| Crystal | Space group | experimental value | Functional | Remark | Highest-frequency Γ mode without LO–TO splitting [cm⁻¹] |
|---|---|---|---|---|---|
| Na4Li(CN2)2(N3) | No. 139 | - | DFT-r2SCAN | without LO-TO splitting | 2170 |
| Li3Ta3OS2F12 | No. 9 | - | r2SCANh | without LO-TO splitting | 951 |
| GeSiAs2 | Cm | - | DFT-r2SCAN | without LO-TO splitting | 428 |
| TiGeO4 | No. 13 | - | DFT-r2SCAN | without LO-TO splitting | 808 |
| CaCoTi2O6 | No. 137 | - | r2SCAN+U | without LO-TO splitting | 780 |
| NaInS2 | No. 166 | NaInS2 (rhombohedral layered, R-3m): highest zone-centre phonon = 293 cm⁻¹ (film, 300 K, Raman) | DFT-r2SCAN | without LO-TO splitting | 292 |
| Cs2LiPO4 | No. 36 | - | DFT-r2SCAN | without LO-TO splitting | 1050 |
| FeAl(BO3)2 | No. 148 | - | r2SCAN+U | without LO-TO splitting | 1249 |
| MoO3 (molybdenum trioxide) | No. 2 | MoO3 (α, orthorhombic, Pnma): highest zone-centre phonon = 995 cm⁻¹ (powder, Raman-active modes only, Raman scattering) | DFT-r2SCAN | without LO-TO splitting | 1027 |
| Mg2ZnP2 | No. 156 | - | DFT-r2SCAN | without LO-TO splitting | 364 |
| Bi2O3 (bismuth oxide) | No. 167 | - | r2SCANh | without LO-TO splitting | 551 |
| BeSiP2 | Pna21 | - | DFT-r2SCAN | without LO-TO splitting | 588 |
| Rh2O3(II)-type indium oxide | - | In2O3 (Ia-3): highest zone-centre phonon = 636 cm⁻¹ (at 10 K, by Raman spectroscopy, on a single crystal) | r2SCANh | without LO-TO splitting | 632 |
| Cu2CdTiSe4 | No. 31 | - | HSEsol | without LO-TO splitting | 348 |
| BaSr3Mn4O12 | No. 164 | - | r2SCAN+U | without LO-TO splitting | 800 |
| Ca2V2O7 (calcium pyrovanadate) | No. 46 | - | DFT-r2SCAN | without LO-TO splitting | 915 |